First-principles data

LiSrBO3 (space group P2_1/c) / BLYP / lattice constant a: 6.771 Å / lattice constant b: 6.704 Å / lattice constant c: 7.986 Å / cell angle β: 124.23 degrees [expt.: a = 6.476, b = 6.684 Å (diffraction, on the paper's own axes)]
potassium fluoride (space group Fm-3m) / HSEsol / lattice constant a: 5.284 Å [expt.: a = 5.347 Å (298 K)]
half-Heusler HfCoSb (space group F-43m) / HSEsol / lattice constant a: 5.959 Å [expt.: a = 6.04 Å]
zinc-blende BP (space group F-43m) / r²SCAN0 / lattice constant a: 4.520 Å [expt.: a = 4.538 Å]
rhodium germanide (space group Pnma) / HSE06 / lattice constant a: 5.593 Å / lattice constant b: 3.454 Å / lattice constant c: 6.215 Å [expt.: a = 5.704, b = 3.215, c = 6.504 Å (orthorhombic MnP-type, Pnma setting, single crystal X-ray diffraction, on the paper's own axes)]
RbAg2SbS4 (space group P3_221) / PBEsol / lattice constant a: 6.595 Å / lattice constant c: 16.548 Å [expt.: a = 6.63, c = 16.7 Å (crystal structure determination)]
rocksalt lanthanum monotelluride / LAK / lattice constant a: 6.602 Å [expt.: a = 6.409 Å (NaCl type)]
D023 hafnium trialuminide (space group I4/mmm) / PBEsol / lattice constant a: 3.970 Å / lattice constant c: 17.047 Å [expt.: a = 3.988, c = 17.157 Å (diffraction)]
Na2In2SiS6 (space group Cc) / PBEsol / lattice constant a: 11.898 Å / lattice constant b: 7.917 Å / lattice constant c: 12.224 Å / cell angle β: 108.19 degrees
pyrite-type zinc disulfide / rev-vdW-DF2 / lattice constant a: 5.956 Å [expt.: a = 5.954 Å (pyrite, synthesized under high pressure)]
alpha-K2Hg3Sn2S8 / RPBE / lattice constant a: 20.642 Å / lattice constant b: 10.292 Å / lattice constant c: 9.427 Å [expt.: a = 19.563, b = 9.853, c = 8.467 Å (293 K, diffraction, on the paper's own axes)]
triclinic copper tungstate / AM05 / lattice constant a: 4.785 Å / lattice constant b: 4.880 Å / lattice constant c: 5.984 Å / cell angle α: 86.64 degrees / cell angle β: 79.85 degrees / cell angle γ: 85.55 degrees [expt.: a = 4.709, b = 5.845, c = 4.884 Å (triclinic cuproscheelite, powder x-ray diffraction, on the paper's own axes)]
hexagonal erbium disilicide / r²SCANh / lattice constant a: 4.034 Å / lattice constant c: 3.917 Å [expt.: a = 3.799, c = 4.089 Å (AlB2 type)]
Bi2Fe4O9 (space group Pbam) / r²SCAN0 / lattice constant a: 8.011 Å / lattice constant b: 8.382 Å / lattice constant c: 5.988 Å [expt.: a = 7.976, b = 8.444, c = 6.006 Å (orthorhombic Pbam, 300 K, neutron powder diffraction, on the paper's own axes)]
monoclinic copper(II) fluoride / HSE06+D3 / lattice constant a: 3.332 Å / lattice constant b: 4.530 Å / lattice constant c: 5.315 Å / cell angle β: 120.90 degrees [expt.: a = 3.294, b = 4.568, c = 5.358 Å (4.2 K, neutron powder diffraction, on the paper's own axes)]
rocksalt thorium mononitride / r2SCAN / lattice constant a: 5.169 Å [expt.: a = 5.159 Å (fcc)]
CdI2-type magnesium iodide / OFR2 / lattice constant a: 4.123 Å / lattice constant c: 6.946 Å [expt.: a = 4.154, c = 6.862 Å (150 K, diffraction)]
Yb2Ti2O7 (space group Fd-3m) / r²SCANh / lattice constant a: 9.990 Å [expt.: a = 10.03 Å (pyrochlore)]
chromium(III) oxychloride (space group Pmmn) / vdW-DF2 / lattice constant a: 3.269 Å / lattice constant b: 3.935 Å / lattice constant c: 7.928 Å [expt.: a = 3.179 Å (on the paper's own axes)]
1T-vanadium diselenide / HSEsol / lattice constant a: 3.385 Å / lattice constant c: 6.239 Å [expt.: a = 3.358, c = 6.101 Å (1T polytype, 300 K, powder X-ray diffraction)]
beta-germanium nitride (space group P6_3/m) / r2SCAN / lattice constant a: 8.061 Å / lattice constant c: 3.088 Å [expt.: a = 8.038, c = 3.074 Å (powder)]
Ba3Ta2Se9 (space group P2_1/c) / HSE06 / lattice constant a: 7.403 Å / lattice constant b: 12.571 Å / lattice constant c: 17.808 Å / cell angle β: 97.33 degrees [expt.: a = 7.358, b = 12.374, c = 17.593 Å (monoclinic Ba3TM2Se9 type, 273 K, single-crystal XRD, on the paper's own axes)]
rubidium chlorate (space group R3m) / HSE06+D3 / lattice constant a: 6.022 Å / lattice constant c: 8.130 Å [expt.: a = 6.089, c = 8.174 Å]
Bi4Ge3O12 (space group I-43d) / PBE+D3 / lattice constant a: 10.558 Å [expt.: a = 10.527 Å (eulytite type)]
3C-silicon carbide / r2SCAN / lattice constant a: 4.356 Å [expt.: a = 4.358 Å (β)]
Na7Co2O6 (space group C2/c) / r2SCAN / lattice constant a: 14.533 Å / lattice constant b: 5.694 Å / lattice constant c: 10.480 Å / cell angle β: 105.42 degrees
Rb4Ge(P2S6)2 (space group C2/c) / PBE0 / lattice constant a: 12.831 Å / lattice constant b: 8.368 Å / lattice constant c: 24.055 Å / cell angle β: 101.93 degrees
rock-salt ScN (space group Fm-3m) / PBE / lattice constant a: 4.511 Å [expt.: a = 4.505 Å (NaCl type)]
Zr5Pb3 (space group P6_3/mcm) / optB86b-vdW / lattice constant a: 8.595 Å / lattice constant c: 5.828 Å [expt.: a = 8.529, c = 5.864 Å (D8_8)]
fluorite-type terbium dioxide, 4f electrons treated as valence / LDA+U / lattice constant a: 5.201 Å [expt.: a = 5.22 Å (fluorite type)]
CeNi2Al3 (space group P6/mmm) / r2SCAN / lattice constant a: 5.267 Å / lattice constant c: 4.023 Å [expt.: a = 5.28, c = 4.04 Å (CaCu5 type superstructure)]
bcc chromium / PBE / lattice constant a: 2.866 Å [expt.: a = 2.89 Å (bcc, 300 K)]